Simulation summary

r2SCAN with independent particles and HSE06's gap, where absorption reaches 1 per μm predicts that ZnAs2 in P21/c (on the r2SCAN structure) has a calculated optical band gap of 1.03 eV. In experiments on it, the band gap is 1.05 eV (monoclinic, exciton optical spectroscopy).
r2SCAN with independent particles and HSE06's gap, where absorption reaches 1 per μm gives cubic dysprosium oxide in Ia-3, No. 206 (r²SCAN-relaxed geometry) (remark: 4f levels left out) a calculated optical band gap of 5.53 eV. Experiment gives Dy2O3 (Ia-3) a band gap of 5.0 eV.
G0W0 and the Bethe-Salpeter equation, for the lowest exciton, which may be dark or indirect predicts that Ba3Er2P4S16 in Pbcn (on the r2SCAN structure) (remark: 4f levels left out) has a calculated optical band gap of 3.77 eV.
G0W0 and the Bethe-Salpeter equation, for the lowest exciton, which may be dark or indirect predicts that RbPb2Cl5 in P21/c (on the r2SCAN+rVV10 structure) (remark: estimated for the indirect exciton, with the direct one at 5.06 eV) has a calculated optical band gap of 4.91 eV. In experiments on it, the band gap is 4.83 eV (monoclinic).
r2SCAN with independent particles and r2SCAN's gap, where absorption reaches 1 per μm predicts that Bi12GeO20 in I23 (on the r2SCAN structure) (remark: by direct transitions alone, 0.35 eV above the indirect gap) has a calculated optical band gap of 3.29 eV. Measurements on Bi12GeO20 (I23) find a band gap of 3.25 eV (optical).
G0W0 and the Wannier-Mott model, for the lowest exciton, which may be dark or indirect predicts that perovskite BaZrS3 in Pnma (on the r2SCAN+rVV10 structure) (remark: with the binding by the Wannier–Mott model) has a calculated optical band gap of 2.03 eV. Measurements on it find a band gap of 1.7 eV (distorted perovskite, powder, photoluminescence and diffuse reflectance).
r2SCAN with independent particles and HSE06's gap, where absorption reaches 1 per μm gives monoclinic BiO12Pb3V3 in Cc, No. 9 (r²SCAN-relaxed geometry) (remark: by direct transitions alone, 0.12 eV above the indirect gap) a calculated optical band gap of 3.83 eV.
r2SCAN+rVV10 with independent particles and HSE06's gap, where absorption reaches 1 per μm predicts that chalcopyrite lithium gallium telluride (geometry: r2SCAN-rVV10) (remark: by direct transitions alone, 0.25 eV above the indirect gap) has a calculated optical band gap of 2.75 eV. As measured, it has a band gap of 2.41 eV.
G0W0 and the Bethe-Salpeter equation, for the lowest exciton, which may be dark or indirect predicts that zinc-blende beryllium sulfide in F-43m, No. 216 (r²SCAN-relaxed geometry) (remark: estimated for the indirect exciton, with the direct one at 7.22 eV) has a calculated optical band gap of 4.49 eV. Experimentally, it has a band gap of 5.5 eV.
r2SCAN+rVV10 with independent particles and HSE06's gap, where absorption reaches 1 per μm gives monoclinic CdCsInTe3 in C2/c, No. 15 (geometry: r2SCAN-rVV10) a calculated optical band gap of 2.15 eV. Experimentally, it has a band gap of 1.78 eV (direct).
r2SCAN with independent particles and HSE06's gap, where absorption reaches 1 per μm predicts that orthorhombic B2CsNbO6 in Pmn2_1, No. 31 (r²SCAN-relaxed geometry) (remark: by direct transitions alone, 0.62 eV above the indirect gap) has a calculated optical band gap of 5.44 eV.
r2SCAN with independent particles and HSE06's gap, where absorption reaches 1 per μm gives triclinic O11Pb2Se2V2 in P-1, No. 2 (r²SCAN-relaxed geometry) a calculated optical band gap of 3.71 eV. Experimentally, O11Pb2Se2V2 (triclinic) has a band gap of 2.39 eV.